When Hf$_{4}$ZrC$_{2}$N$_{3}$ [Imm2] (+0.5% isotropic strain within the (001) plane) is calculated with PBE, the electronic density of states near the Fermi level (within about 0.2 eV) is 0.269 states/eV per atom, the strain energy is 0.939 meV/atom and the average in-plane stress (tensile positive) is 2.723 GPa.
When PbHfCSn [R3m] is calculated with rev-vdW-DF2, the electronic density of states near the Fermi level (within about 0.2 eV) is 0.276 states/eV per atom.
When ZnNSe3 [C2/m] (at 1.5 GPa) is calculated with PBE+D3(BJ), the electronic density of states near the Fermi level (within about 0.2 eV) is 0.243 states/eV per atom.
When ZrTiSi2 [Pmn21] is calculated with LDA, the electronic density of states near the Fermi level (within about 0.2 eV) is 0.297 states/eV per atom.
When PdNi [P$\bar{6}$m2] ((10$\bar{1}$0) plane strained biaxially by +1.5%, remaining dimensions unchanged) is calculated with PBE, the electronic density of states near the Fermi level (within about 0.2 eV) is 2.094 states/eV per atom, the ⟨v$_{F}$⟩ is 1.917 10⁵ m/s, the spin polarisation of the electronic states near the Fermi level is -83.63 %, the maximum atom-resolved spin moment is 0.905 μB, the strain energy is 6.920 meV/atom and the average in-plane stress (tensile positive) is 5.397 GPa.
In experiments on MnBi (P63/mmc), the ordered moment is 3.9 μB (for Mn, at 5 K, by neutron diffraction, on a single crystal). We ran PBE on MnBi [P63/mmc] (-2.25% biaxial strain in the (11-20) plane) and found that its electronic density of states near the Fermi level (within about 0.2 eV) is 0.467 states/eV per atom, its ⟨v$_{F}$⟩ is 5.278 10⁵ m/s, its spin polarisation of the electronic states near the Fermi level is -2.07 %, its maximum atom-resolved spin moment is 3.629 μB, its strain energy is 5.099 meV/atom and its average in-plane stress (tensile positive) is -1.685 GPa.
We ran LDA (VWN) on La2Au4AgAl [R-3m] and found that its electronic density of states near the Fermi level (within about 0.2 eV) is 0.510 states/eV per atom.
We ran vdW-DF-C09 on La$_{2}$TiScO$_{6}$ [P4/mmm] and found that its electronic density of states near the Fermi level (within about 0.2 eV) is 0.384 states/eV per atom.
When HfAlC$_{2}$ [R$\bar{3}$m] (+1% isotropic strain within the (0001) plane) is calculated with LAK, the electronic density of states near the Fermi level (within about 0.2 eV) is 0.506 states/eV per atom, the ⟨v$_{F}$⟩ is 4.676 10⁵ m/s, the strain energy is 2.873 meV/atom and the average in-plane stress (tensile positive) is 4.301 GPa.
We ran PBE on PbSnO$_{2}$S [P4/mmm] (remark: doubtful) and found that its electronic density of states near the Fermi level (within about 0.2 eV) is 0.081 states/eV per atom.
We ran WC on Co$_{2}$ZrSi$_{2}$ [I4/mmm] (uniaxial [110] strain of -2.25%) and found that its electronic density of states near the Fermi level (within about 0.2 eV) is 0.469 states/eV per atom.
We ran PBEsol on MgSiPAs [R3m] and found that its electronic density of states near the Fermi level (within about 0.2 eV) is 0.379 states/eV per atom and its ⟨v$_{F}$⟩ is 3.465 10⁵ m/s.